{"formula": "Ba2O9SrTi3", "sg": "No. 164", "xc": "SevenNet-0 (machine-learned potential)", "remark": "doubtful: the cell and its end members may not have kept one structure", "mixing energy relative to BaTiO3 and SrTiO3 in the Pm-3m structure [meV atom⁻¹]": 4.861}
{"formula": "Al2Nb3Ru6Ti(10-10) slab", "sg": "No. 164", "case": "3.8 Å thick", "xc": "rev-vdW-DF2", "remark": "doubtful: it includes the strain energy of another functional's geometry", "γ_surf [J m-2]": 2.9}
{"formula": "Pb6S5Se(100) slab", "sg": "No. 12", "case": "19.2 Å thick", "xc": "hybrid DFT (HSE06)", "VBM depth below vacuum [eV]": 4.7}
{"formula": "Li2O6WZr", "sg": "No. 146", "case": "Ta_W, 1 in every 4 substituted", "xc": "DFT (PBEsol)", "a-axis length [angstrom]": 5.179, "lattice parameter c [angstrom]": 13.93, "mean dopant–neighbour distance over the 6 closest atoms [angstrom]": 1.985, "change in average atomic volume [%]": 0.713}
{"formula": "CSi6Sn", "sg": "No. 6", "xc": "DFT (r2SCAN)", "remark": "doubtful: the cell and its end members may not have kept one structure", "mixing energy relative to SnSi3 and CSi3 in the P21/m structure [meV atom⁻¹]": -256.8}
{"formula": "HfTi2VO8", "sg": "Pm", "case": "Ta substituting for Ti (site 2 of 2), 1 in 4", "xc": "DFT (PBEsol)", "a-axis length [angstrom]": 6.177, "b [angstrom]": 3.874, "lattice parameter c [angstrom]": 8.843, "mean dopant–neighbour distance over the 5 closest atoms [angstrom]": 1.934, "change in average atomic volume [%]": 2.990}
{"formula": "MoN4Ti4V3", "sg": "No. 25", "xc": "AM05", "N(E) within ~0.4 eV of E_F [states/eV per atom]": 0.693}
{"formula": "Ag3Ta2W3", "sg": "No. 166", "xc": "DFT (PBE)", "theoretical bandgap energy [eV]": 0.0}
{"formula": "ScNbGa2", "case": "(110) film, about 8 Å thick", "xc": "DFT (PBEsol)", "N(E) within ~0.2 eV of E_F [states/eV per atom]": 0.766}
{"formula": "Al3Ge2Mo3Si", "sg": "No. 5", "xc": "PET-OMat-S (machine-learned potential)", "polycrystalline shear wave velocity [km/s]": 3.832, "Debye characteristic temperature from elastic data [K]": 514.1}
{"formula": "Pb2Bi2Te5", "sg": "Cm", "xc": "DFT (PBEsol)", "theoretical occupied-unoccupied gap [eV]": 0.118}
{"formula": "GeSi5(11-20) slab", "sg": "No. 156", "case": "7.8-Å-thick slab passivated with hydrogen", "xc": "HSE06@PBE", "electron affinity [eV]": 3.2}
{"formula": "AlGaIn2S6", "sg": "No. 146", "case": "neutral Ga_In (site 2 of 2), 30-atom cell, chemical potentials of the pure elements", "xc": "MACE-MPA-0 (machine-learned potential)", "defect formation energy [eV]": 0.1}
{"formula": "HfZr", "case": "(11-20) surface slab, thickness: approx. 8 Å", "xc": "DFT (PBEsol)", "remark": "doubtful", "N(E) within ~0.2 eV of E_F [states/eV per atom]": 0.922}
{"formula": "MnCoSb4", "sg": "P2/m", "xc": "DFT (PBEsol)", "lowest zone-center optical phonon frequency (negative if imaginary) [1/cm]": 87.96}
{"formula": "C2N3Nb4V", "sg": "No. 187", "case": "Mn_V, 1 in every 4 substituted", "xc": "DFT (PBE)", "energy of substitution [eV]": 0.5}
{"formula": "SSeTe2Zn4", "sg": "No. 8", "case": "neutral Te_S, 32-atom cell, chemical potentials of the pure elements", "xc": "DFT (PBE)", "defect formation energy [eV]": 0.6}
{"formula": "AsBr3Sr3", "sg": "No. 221", "xc": "PET-OMat-S (machine-learned potential)", "heat of formation [eV atom⁻¹]": -1.9}
{"formula": "Br16Ca3Cd4Sr", "case": "freestanding sheet", "xc": "DFT-LDA", "electron affinity [eV]": 4.5}
{"formula": "CdMg2O6Zn3", "sg": "No. 8", "xc": "DFT (PBEsol)", "theoretical bandgap energy [eV]": 1.0}
{"formula": "SiC", "sg": "P3m1", "case": "P substituting for C (site 5 of 5), 1 in 20", "xc": "DFT (PBE)", "energy of substitution [eV]": 2.8}
{"formula": "BAs (boron arsenide)", "case": "(110) surface slab, t ≈ 14 Å, outermost As atoms replaced with N", "xc": "DFT (PBEsol)", "electron work function [eV]": 4.7}
{"formula": "orthorhombic barium fluoride", "xc": "SevenNet-0 (machine-learned potential)", "atomic volume [Å³/atom]": 19, "observed": "BaF2 (Fm-3m): volume = 19.86 Å³/atom (diffraction)"}
{"formula": "N3Nb2Ta", "sg": "No. 155", "case": "B_N, -1% biaxial strain in the (0001) plane, 1/12 doping", "xc": "DFT (PBE)", "remark": "doubtful: it includes the strain energy of another functional's geometry", "energy of substitution [eV]": 3.0}
{"formula": "Pb3Sn(0001) slab", "sg": "No. 194", "case": "14.1 Å thick", "xc": "PW91", "N(E) within ~0.2 eV of E_F [states/eV per atom]": 0.739}
{"formula": "CoNi2Si6(11-20) slab", "sg": "No. 164", "case": "7.6 Å thick", "xc": "DFT (PBE)", "N(E) within ~0.2 eV of E_F [states/eV per atom]": 0.282}
{"formula": "GaAlSbBi", "sg": "R3m", "case": "Si substituting for Sb, 1 in 7", "xc": "rev-vdW-DF2", "theoretical occupied-unoccupied gap [eV]": 0.000}
{"formula": "Si (silicon)", "sg": "No. 63", "xc": "optB88-vdW", "atomic volume [Å³/atom]": 20, "observed": "Si (Fd-3m): volume = 20.02 Å³/atom (diffraction)"}
{"formula": "FeB-type TiSi", "sg": "Pnma", "case": "Ni substituting for Ti, 1 in 16", "xc": "DFT (PBE)", "N(E) within ~0.4 eV of E_F [states/eV per atom]": 0.505}
{"formula": "Cu3Sn(0001) slab", "sg": "No. 194", "case": "4.3 Å thick", "xc": "DFT (PBE)", "electron work function [eV]": 4.4}
{"formula": "Ge3Si7Sn2", "sg": "No. 156", "case": "Bi_Sn (next to 4 Si), 1 in every 6 substituted", "xc": "PET-OMAD-S (machine-learned potential)", "energy of substitution [eV]": 0.9}
{"formula": "GaInSe2", "sg": "No. 186", "case": "freestanding sheet, 3 ML", "xc": "HSE06@PBE", "remark": "doubtful", "electron affinity [eV]": 4.7}